First-principles data

[OFR2] Li8Ge (space group #139): calculated energy gap = 0.00 eV
[LDA] Co2WSi3 (space group #115) (remark: doubtful: the gap is so narrow that the bands may be crossed or inverted): calculated energy gap = 0.08 eV
[GW (G0W0 from r2SCAN)] BaSrPb (space group #129), in the BaCaPb lattice: calculated energy gap = 0.51 eV
[B1WC] ZnSc2GeN4 (space group #121), in the ZnIn2GeN4 lattice: calculated energy gap = 3.21 eV
[HSE06] BeCu2GeS4 (space group #82): calculated energy gap = 2.42 eV
[r2SCAN+D3(BJ)] Hf3Te2 (space group #139), uniaxially strained by +0.75% along [100]: calculated energy gap = 0.00 eV
[PBEsol] Ni3Sb (space group #139): calculated energy gap = 0.00 eV
[r2SCAN+SOC] PbRu2S6 (space group #162), external pressure of 6 GPa (remark: doubtful: the gap is so narrow that the bands may be crossed or inverted): calculated energy gap = 0.10 eV
[LDA] α-GeTe (space group #160): calculated energy gap = 0.48 eV [expt.: band gap 0.6 eV (distorted rock salt)]
[r2SCAN+rVV10] CrHfCN (space group #74): calculated energy gap = 0.00 eV
[HSE06] ScAl2BN4 (space group #10): calculated energy gap = 2.64 eV
[HSE06+D3(BJ)] Pd2SiS6 (space group #12): calculated energy gap = 1.03 eV
[MN15-L] CrAg2 (space group I4/mmm): calculated energy gap = 0.00 eV
[DD-PBE0] post-perovskite MgGeO3 (space group Cmcm): calculated energy gap = 5.63 eV [expt.: MgGeO3 (Pbca): optical gap 5.68 eV (polycrystal, 295 K, diffuse reflectance)]
[HSE06] Zn2Hg3Te5 (space group #119), in the Cd2Hg3Te5 lattice: calculated energy gap = 0.50 eV
[HSE03] CaAgBi (space group #129): calculated energy gap = 0.00 eV
[PBEsol] CoCu6 (space group #12): calculated energy gap = 0.00 eV
[HSEsol] Co5Ni3Pt2 (space group #38), shear strain of +6.75% between the [010] and [001] directions: calculated energy gap = 0.00 eV
[PBEsol] MnGe (space group P213), -1% biaxial strain in the (111) plane: calculated energy gap = 0.00 eV [expt.: unstrained MnGe (P213): band gap 0 eV (a metal, no gap)]
[HSE06] Ni3Cu7 (space group Cm): calculated energy gap = 0.00 eV
[PBEsol0] LiNbN2 (space group #166): calculated energy gap = 2.60 eV
[HSE06] Sn4SSe3 (space group C2/m), -1.6% uniaxial strain along [001]: calculated energy gap = 0.00 eV [expt.: unstrained Sn4SSe3 (alloy, Pnma): band gap 0.94 eV (300 K)]
[PBEsol] Mg4Ta2O9 (space group #147): calculated energy gap = 0.47 eV
[HSE06] B2 RuAl (space group Pm-3m): calculated energy gap = 0.00 eV [expt.: band gap 0 eV (metallic, no gap)]
[r2SCAN] RuAg2CuO4 (space group #10), in the FeAg2CuO4 lattice: calculated energy gap = 0.00 eV
[r2SCAN] Ag3Cd2SbO6 (space group #12), in the Ag3Cd2BiO6 lattice: calculated energy gap = 0.48 eV
[BEEF-vdW] Mg2SnHg2S5 (space group #160), external pressure of 4 GPa: calculated energy gap = 0.00 eV
[PBEsol] Pd8SeS (space group #81), uniaxially strained by +1.6% along [100]: calculated energy gap = 0.00 eV
[HSE06] Sc8BiSbTe6 (space group #42): calculated energy gap = 0.00 eV
[r2SCAN+D3(BJ)] GaBiSe2Te (space group #156), biaxial ε∥ = +0.8%, (0001) plane: calculated energy gap = 0.00 eV
[WC] Li8SnGeO8 (space group #38): calculated energy gap = 3.28 eV
[PBEsol] Ta4CrMo (space group #38): calculated energy gap = 0.00 eV